DFT results

| formula | space group | case | method | result | experiment |
|---|---|---|---|---|---|
| LaAgAl2 | No. 129 | - | PET-OMAD-S (machine-learned potential) | E_form -0.2 eV/atom | - |
| zinc blende CuBr | - | at 2 GPa | r2SCAN meta-GGA | cell volume per atom 22 Å³ per atom | CuBr (F-43m) at ambient pressure: volume = 23.03 Å³/atom (diffraction) |